[MS-PBEl] W₂S₂TeSe [Imm2] (remark: doubtful: it includes the strain energy of another functional's geometry): ΔHf = -0.4 eV atom⁻¹
[HSE06] La₂S₃ [R-3c]: ΔHf = -2.4 eV atom⁻¹; vs experimental value: La2S3 (phase not stated): formation enthalpy -289 kcal/mol (298 K)
[HSE06] Pb₂HgS₂I₂ [C2/m]: ΔHf = -0.6 eV atom⁻¹
[PET-MAD-S 1.6 (machine-learned potential)] Ti2ZnAl3 [Cmmm]: ΔHf = -0.4 eV atom⁻¹
[MACE-MPA-0 (machine-learned potential)] Mg₂RuIn [P6₃/mmc]: ΔHf = -0.1 eV atom⁻¹
[HSE06] HfTiInAl [I4/mmm]: ΔHf = -0.3 eV atom⁻¹
[LDA] Nb₄CrFeB₄ [P4/m]: ΔHf = -0.7 eV atom⁻¹
[PBEsol] MoW₃S₆ [Pm]: ΔHf = -0.7 eV atom⁻¹
[HSE06] YZr₂N₃ [I4/mmm] (remark: doubtful: it includes the strain energy of another functional's geometry): ΔHf = -1.8 eV atom⁻¹
[PBEsol] Ag₃PS₃ [R3c]: ΔHf = -0.1 eV atom⁻¹
[PET-MAD-S 1.6 (machine-learned potential)] HfWN2 [P-6]: ΔHf = -1.1 eV atom⁻¹
[PET-OMAD-S (machine-learned potential)] CdAl₄As₂P₂S [Pm]: ΔHf = -0.5 eV atom⁻¹
[rSCAN] CaAs₂ [Pnma] (remark: doubtful: it includes the strain energy of another functional's geometry): ΔHf = -0.9 eV atom⁻¹
[WC] LuPO₄ [I4₁/a] (remark: doubtful: it includes the strain energy of another functional's geometry): ΔHf = -2.9 eV atom⁻¹; vs experimental value: LuPO4 (I41/amd): formation enthalpy -1956 kJ/mol (powder, 298.15 K, oxide-melt solution calorimetry)
[SCAN] Cu₂SnSeTe₂ [Cmc2₁] (remark: doubtful: it includes the strain energy of another functional's geometry): ΔHf = -0.2 eV atom⁻¹
[MS1] Sc₄As₃Se [Pm-3m]: ΔHf = -1.6 eV atom⁻¹
[SevenNet-0 (machine-learned potential)] IrGaGe₂ [Cmcm]: ΔHf = -0.3 eV atom⁻¹
[PBEsol] MgAuBiTe₃ [P2₁/m]: ΔHf = -0.3 eV atom⁻¹
[PET-MAD-S 1.6 (machine-learned potential)] Pd₄Cu₃In₂ [C2/m]: ΔHf = -0.3 eV atom⁻¹
[LDA] SrGaAlSe4 [P4/nbm] (remark: doubtful: it includes the strain energy of another functional's geometry): ΔHf = -1.1 eV atom⁻¹
[PET-OMat-S (machine-learned potential)] RuCo₂NiPtAl₅ [Amm2]: ΔHf = -0.7 eV atom⁻¹
[PBEsol] Sb₂OS₂ [Cmc2₁]: ΔHf = -0.6 eV atom⁻¹
[PBEsol] Zn₂Sn₂PBiSb₂ [C2]: ΔHf = 0.0 eV atom⁻¹
[rev-vdW-DF2] Ti₂ZrMoSe₇Te [Pm]: ΔHf = -0.9 eV atom⁻¹
[LDA] Ag₃AuO₆ [P1] (remark: doubtful: it includes the strain energy of another functional's geometry): ΔHf = -0.2 eV atom⁻¹
[PBEsol] PtAu₃ [P-6m2]: ΔHf = 0.0 eV atom⁻¹
[MS1] LaRhP [P6₃/mmc] (remark: doubtful: it includes the strain energy of another functional's geometry): ΔHf = -1.2 eV atom⁻¹
[r2SCAN] MgLaAu₄Zn₂ [R-3m]: ΔHf = -0.6 eV atom⁻¹
[HSE06] Zn2OSe [I-42d]: ΔHf = -1.1 eV atom⁻¹
[PET-OMat-S (machine-learned potential)] Hg4BiS2Cl5 [P21]: ΔHf = -0.7 eV atom⁻¹
[SOGGA] MgCdZn₂Se₃S [Cm] (remark: doubtful: it includes the strain energy of another functional's geometry): ΔHf = -0.7 eV atom⁻¹
[PBEsol] Ru₄NiAl₅ [P4/mmm]: ΔHf = -0.7 eV atom⁻¹